GW (G₀W₀@LDA) gives rock-salt potassium fluoride (ε$_{biax}$ = +1.6% in the (001) plane) a calculated minimum direct band gap of 10.03 eV. Measurements on unstrained KF (rocksalt, Fm-3m) find a band gap of 10.7 eV.
HSE06@PBE predicts that ordered In$_{0.75}$Ga$_{0.25}$P (space group Cm) (+1% [001] uniaxial strain, lateral dimensions fixed) has a calculated minimum direct band gap of 1.237 eV. When In0.75Ga0.25P (P63mc) is measured, the band gap is 1.6 eV (nanostructure, 10 K, photoluminescence assigned to band-to-band emission).
PBE+D3 gives rock-salt BaTe (space group Fm-3m) (-1.5% uniaxial strain along [111]) a calculated minimum direct band gap of 1.859 eV.
HSE06@PBE gives HfSi$_{3}$O$_{8}$ (space group P2) (+1.5% biaxial strain in (001), no Poisson relaxation) a calculated minimum direct band gap of 6.348 eV.
HSE06 gives ordered Si$_{0.5}$Ge$_{0.5}$ (space group P$\bar{3}$m1) a calculated minimum direct band gap of 0.701 eV.
HSE06@PBE predicts that ordered Hf$_{0.75}$Zr$_{0.25}$O$_{2}$ (space group I$\bar{4}$2m) has a calculated minimum direct band gap of 6.357 eV.
PBE+D3(BJ) gives ScAgBr4 (space group P2/m) (-1.6% uniaxial strain along [001]) a calculated minimum direct band gap of 1.351 eV.
HSE06@PBE gives K4Ag2AsBi (space group Amm2) a calculated minimum direct band gap of 1.827 eV.
HSE06 predicts that cubic SrTiO3 (space group Pm-3m) (+2.4% uniaxial strain along [110], other dimensions held) has a calculated minimum direct band gap of 3.546 eV. Measurements on unstrained SrTiO3 (cubic perovskite, Pm-3m) find a smallest direct gap of 3.75 eV (Γ-Γ).
HSE06@PBE predicts that low-temperature trilithium arsenate (ε$_{biax}$ = +1.5% in the (001) plane) has a calculated minimum direct band gap of 6.099 eV.
GW (G₀W₀@PBE) gives ScTlS$_{2}$ (space group P6$_{3}$/mmc) a calculated minimum direct band gap of 2.931 eV.
HSE06 predicts that bismuth scandate (space group Pnma) (uniaxial [100] strain of +3%) has a calculated minimum direct band gap of 3.933 eV.
PBEsol gives HfTiO4 (space group C2/m) a calculated minimum direct band gap of 2.955 eV.
HSE06 predicts that Ge2BiSbTe5 (space group Cm) (+3% biaxial strain in the (010) plane) has a calculated minimum direct band gap of 0.453 eV.
GW (G₀W₀@PBE) predicts that h-magnesia (space group P6$_{3}$/mmc) (ε$_{biax}$ = -2.4% in the (11$\bar{2}$0) plane) has a calculated minimum direct band gap of 5.648 eV. Measurements on unstrained MgO (Fm-3m) find a band gap of 7.77 eV.
r2SCAN predicts that Ga3AlAs4 (space group P3m1) (+3.6% uniaxial strain along [0001], other dimensions held) has a calculated minimum direct band gap of 0.772 eV. In experiments on Ga0.75Al0.25As (alloy, F-43m), the band gap is 1.81 eV (film, 300 K, direct, reflectivity).
r2SCAN0 gives Pb$_{2}$TiHfO$_{6}$ (space group Pmm2) a calculated minimum direct band gap of 4.644 eV.
HSE06@PBE gives GeSi5N8 (space group I-4) a calculated minimum direct band gap of 5.404 eV.
HSE06 gives In$_{2}$AlSb$_{3}$ (space group P3m1) a calculated minimum direct band gap of 0.535 eV.
r2SCAN+D3(BJ) predicts that MgZn$_{3}$Cd$_{2}$O$_{6}$ (space group Cm) (ε$_{biax}$ = +2% in the (100) plane) has a calculated minimum direct band gap of 0.933 eV.
GLLB-SC gives InGa3N4 (space group Amm2) a calculated minimum direct band gap of 1.479 eV. Experimentally, InGa3N4 (alloy, P63mc) has a band gap of 2.55 eV (film, 105 nm, 295 K, optical transmission).
optB88-vdW gives WSSe (space group P3m1) a calculated minimum direct band gap of 0.983 eV. When WSSe (alloy, P63/mmc) is measured, the optical gap is 1.77 eV (1 layer, micro-photoluminescence peak).
GW (G₀W₀@PBEsol) gives SnHfS4 (space group P-3m1) (on the lattice of SnPtS4) a calculated minimum direct band gap of 2.221 eV.
HSE06 gives an atomically thin sheet of tungsten disulphide a calculated minimum direct band gap of 2.474 eV.
PBE+D3(BJ) predicts that InGa$_{7}$Te$_{3}$Se$_{5}$ (space group P3m1) (shear strain of +3.38% between the [11$\bar{2}$0] and [0001] directions) has a calculated minimum direct band gap of 0.260 eV.
LDA predicts that rutile germanium oxide (ε$_{biax}$ = -2% in the (001) plane) has a calculated minimum direct band gap of 1.741 eV. In experiments on unstrained GeO2 (rutile, P42/mnm), the band gap is 4.68 eV (10 K, optical absorption).
GLLB-SC gives Sc2O3 (space group R-3c) (-1% uniaxial strain along [0001]) a calculated minimum direct band gap of 7.652 eV. In experiments on unstrained Sc2O3 (cubic, Ia-3), the band gap is 6.0 eV.
PBE gives an atomically thin sheet of cadmium(II) chloride a calculated minimum direct band gap of 3.901 eV.
RPBE predicts that lead titanium oxide (space group Pm$\bar{3}$m) (lattice parameters set to CaTiO$_{3}$ values) has a calculated minimum direct band gap of 1.634 eV.
HSE06 gives In5PAs4 (space group I-4m2) (+1.5% uniaxial strain along [110]) a calculated minimum direct band gap of 0.466 eV.
HSEsol gives TeSe (space group P1) (P1 ordering, 33% unlike pairs) (remark: doubtful: the step to a band edge, which was taken from another method's bands, may not hold here) a calculated minimum direct band gap of 0.287 eV. Experimentally, Se0.5Te0.5 (alloy, P3121) has an optical gap of 0.75 eV (approximate, nominal composition, optical absorption).
PBEsol0 gives SnGe$_{3}$S$_{2}$Se$_{2}$ (space group Pm) (+2.4% [010] uniaxial strain, lateral dimensions fixed) a calculated minimum direct band gap of 2.130 eV.